DFT results

Q: What does PET-MAD-S 1.6 (machine-learned potential) give for Ti3Nb2N5 in Immm (-1% biaxial strain in the (001) plane)?
A: The average volume per atom is 10 A^3/atom.

Task: estimate the SevenNet-l3i5+D3(BJ) (machine-learned potential) result for cubic BiK3.
Answer: average volume per atom 39 A^3/atom
In the lab, BiK3 (P63/mmc) shows a volume of 45.17 Å³/atom (diffraction).

Q: What does GGA-PBE give for Ca2PbSnO6 in P4/mmm?
A: The average volume per atom is 15 A^3/atom.

Task: estimate the MACE-MPA-0 (machine-learned potential) result for B6O in R-3m (-1.5% uniaxial strain along [0001]).
Answer: average volume per atom 7 A^3/atom
As measured, unstrained B6O (R-3m) has a volume of 7.34 Å³/atom (diffraction).

Q: What does GGA-PBEsol give for CaZn5 in P6/mmm?
A: The average volume per atom is 17 A^3/atom.

Q: What does MACE-MPA-0 (machine-learned potential) give for Co2NiSi3V3 in P3m1 (+0.8% uniaxial strain parallel to [1-100])?
A: The average volume per atom is 14 A^3/atom.

Q: What does MACE-MPA-0 (machine-learned potential) give for IrRu in Pm-3m?
A: The average volume per atom is 15 A^3/atom.

Q: What does vdW-DF-cx give for NbS2 in P-3m1?
A: The average volume per atom is 18 A^3/atom.

Task: estimate the GGA-PBE result for cubic Rb3Bi in Fm-3m (+1.5% uniaxial strain along [111]).
Answer: average volume per atom 48 A^3/atom

Q: What does SevenNet-l3i5 (machine-learned potential) give for CPa in Fm-3m?
A: The average volume per atom is 16 A^3/atom.

Q: What does GGA-PBEsol give for Zr6AlSb in C2/m (-2% biaxial strain in the (001) plane)?
A: The average volume per atom is 21 A^3/atom.

Task: estimate the GGA-PBE result for Si3C2 in Cm (+0.8% uniaxial strain along [010]).
Answer: average volume per atom 12 A^3/atom

Q: What does GGA-PBEsol give for ordered Sc0.6Al0.4N in R-3m (-1.5% uniaxial strain parallel to [0001])?
A: The average volume per atom is 10 A^3/atom.

Q: What does SevenNet-l3i5 (machine-learned potential) give for NbTi3O8 in P2/m (-1% biaxial strain in the (010) plane)?
A: The average volume per atom is 11 A^3/atom.

Task: estimate the DFT-LDA result for β-GaSe in P6_3/mmc (input structure in space group P63/mmc).
Answer: average volume per atom 24 A^3/atom
Experiment gives it a volume of 24.24 Å³/atom (diffraction).

Task: estimate the PBE+D3(BJ) result for MoNbS4 in P-6m2 (-1% uniaxial strain parallel to [1-100]).
Answer: average volume per atom 18 A^3/atom

Q: What does MACE-MPA-0 (machine-learned potential) give for Sr2ZrRuO6 in I4/m (+1.6% uniaxial strain along [001])?
A: The average volume per atom is 14 A^3/atom.

Q: What does r2SCAN meta-GGA give for FeCo3Ni in R3m?
A: The average volume per atom is 11 A^3/atom.

Q: What does GGA-PBE give for Al6Cu2Rh in C2/m (external pressure of 15 GPa)?
A: The average volume per atom is 15 A^3/atom.

Task: estimate the r2SCAN meta-GGA result for GeNa2O3 in Cmc2_1 (external pressure of 5 GPa).
Answer: average volume per atom 13 A^3/atom
Experiment gives GeNa2O3 (Cmc21) at ambient pressure a volume of 13.78 Å³/atom (diffraction).

Task: estimate the r2SCAN meta-GGA result for FeS4Sb2 in Pnma (external pressure of 3 GPa) (remark: doubtful).
Answer: average volume per atom 19 A^3/atom
In experiments on FeS4Sb2 (Pnma) at ambient pressure, the volume is 21.65 Å³/atom (diffraction).

Q: What does PET-OMat-S (machine-learned potential) give for AlN2Ti in P3m1?
A: The average volume per atom is 11 A^3/atom.

Task: estimate the PET-OMat-S (machine-learned potential) result for ordered LiCl0.75Br0.25 in R-3m.
Answer: average volume per atom 18 A^3/atom

Task: estimate the GFN1-xTB (tight binding) result for Sn4Ge3Si3 in Imm2 (+0.75% uniaxial strain along [001]).
Answer: average volume per atom 27 A^3/atom